Within r2SCAN meta-GGA, a (311) slab of MgIr2S4 [Fd-3m, No. 227] is found to have a surface energy γ of 1.23 J/m². Within the study of adsorption in HSE06 (starting from r2SCAN's structures), a (010) slab of cesium graphite [Cmmm, No. 65] is found to have a HSE06 ΔE_ads(O) of 1.12 eV. Within DFT-LDA, Th2Si3S [Cmcm, No. 63] is found to have a magnetic moment of 0.00 μ_B/atom. Sm2OS2 [P21/c] was studied in GW (G0W0 from r2SCAN) (remark: 4f levels left out), where its calculated energy gap equals 3.95 eV. Within r2SCAN meta-GGA, Co2IrPd5Pt2 [P4/mmm, No. 123] is found to have an atomic volume of 14.3 A^3/atom. Within HSE06 hybrid DFT, CdZnTe2 [I-42d, No. 122] is found to have a calculated smallest direct gap of 1.88 eV and a calculated energy gap including spin-orbit interaction of 1.59 eV. Within r2SCAN+rVV10, Sr7Bi2S10 [C2, No. 5] (spin polarisation off) is found to have an atomic volume of 27.9 A^3/atom. Within GGA-PBEsol, Ba2PtAu2 [Cmcm, No. 63] is found to have a shear modulus of elasticity of 16 GPa and a Young's modulus E of 44 GPa. Within r2SCAN meta-GGA, FeCoGaGe [F-43m, No. 216] is found to have a largest local moment of 1.73 μB, a μ0M of 0.00 T, an absolute spin polarisation at the Fermi level of 0.00 % and a lowest energy among non-FM spin configurations, referenced to FM of -186 meV per magnetic atom. Within HSE06 hybrid DFT, Ag2Au4Ga3Al3O12 [C2/m] (no spin) is found to have a calculated energy gap of 1.92 eV. Within GGA-PBEsol, NiRh3Al5O [P-4m2] (remark: the magnetic order is undecided) is found to have a largest local moment of 0.08 μB, a μ0M of 0.00 T and an absolute spin polarisation at the Fermi level of 12 %. A neutral O vacancy in NaCu3Mn4O12 [Im-3] (O-rich) was studied in r2SCAN meta-GGA, where its defect formation enthalpy ΔHf equals 2.28 eV. Within r2SCAN meta-GGA, a (0001) slab of Fe10Al6B [P-31m, No. 162] is found to have an Ead of H using r²SCAN of -0.52 eV, an Ead of N using r²SCAN of -0.69 eV and a difference in adsorption energies (H minus N) at the r²SCAN level of 0.17 eV. rubidium monoxide [P4_2/mnm, No. 136] was studied in r2SCAN+rVV10, where its ΔHf equals -1.04 eV atom⁻¹. Experimentally, Rb2O (Fm-3m) has a formation enthalpy of -339 kJ/mol (298 K, Kubaschewski thermochemical tables). Ni2AlO4 [Fd-3m] was studied in r2SCAN meta-GGA, where its ΔHf equals -1.86 eV atom⁻¹. rock salt sodium fluoride was studied in r2SCAN+rVV10, where its ΔHf equals -2.98 eV atom⁻¹. Experimentally, NaF (Fm-3m) has a formation enthalpy of -136.3 kcal/mol (NaCl structure, 298 K). Within r2SCAN meta-GGA, ThHf5N8 [P4_332, No. 212] is found to have an atomic volume of 14.1 A^3/atom. Within HSE06 hybrid DFT, Ca9Y2O12 [C2/m, No. 12] is found to have a magnetic moment of 0.00 μ_B/atom. Within r2SCAN+U+rVV10, Ti2GeMo(PO4)6 [R3, No. 146] is found to have a calculated density of 3.19 g/cm^3. Within HSE06 hybrid DFT, LiMg2AlTe4 [Pmn2_1, No. 31] is found to have a calculated smallest direct gap of 3.43 eV and a calculated energy gap including spin-orbit interaction of 2.98 eV. Within r2SCAN+rVV10, Li2MgBr4 [Fmmm, No. 69] is found to have a magnetic moment of 0.00 μ_B/atom. Within GGA-PBEsol, Ta6In3C4 [P-6m2, No. 187] is found to have a magnetic moment of 0.00 μ_B/atom. Interstitial Ag in Rb4Tl2PbHg8CdS16 [F222] was studied in r2SCAN+rVV10, where its binding energy Eb of one inserted Ag atom equals -0.28 eV and its relaxation volume of one Ag interstitial equals 28.1 Å3. Within r2SCAN meta-GGA, a (110) slab of CuAl2-type Ta2Ni (remark: on the first side of (110), with the saddle 0.13 eV below the gas) is found to have an energy barrier for dissociating gaseous H2 on the surface (r²SCAN) of 0 eV. K2PdSe2 [Cmc21] was studied in r2SCAN+rVV10, where its calculated density equals 4.17 g/cm^3, its energy above the lowest-energy combination of other phases equals 22 meV atom⁻¹ and its atomization energy per atom equals 3.36 eV atom⁻¹. GdAgMg8Hg22Te32 [P-42m, No. 111] was studied in r2SCAN+rVV10, where its atomic volume equals 34.5 A^3/atom. Within HSE06 hybrid DFT, InGa2O3N [C2/m, No. 12] is found to have a calculated smallest direct gap of 3.08 eV, a calculated energy gap including spin-orbit interaction of 2.78 eV, a calculated density of 6.49 g/cm^3 and an energy above the lowest-energy combination of other phases of 30 meV atom⁻¹. Within HSE06 hybrid DFT, Mg13Al2O16 [C2/m, No. 12] is found to have a calculated energy gap of 5.80 eV. Within r2SCAN meta-GGA, Ba2MgAl5Si2 [P-4m2, No. 115] (face: (0 0 1)) is found to have a surface energy γ of the (001) face with its energetically favored termination of 0.46 J/m². Li6InN3 [P-1, No. 2] was studied in r2SCAN meta-GGA, where its magnetic moment equals 0.00 μ_B/atom. Co4AlB4 [Immm] was studied in r2SCAN meta-GGA, where its atomic volume equals 8.4 A^3/atom. betaII-lithium orthovanadate was studied in r2SCAN+rVV10, where its calculated energy gap equals 4.45 eV. When Li3VO4 (Pmn21) is measured, the optical gap is 3.87 eV (single crystal, UV-visible transmission edge).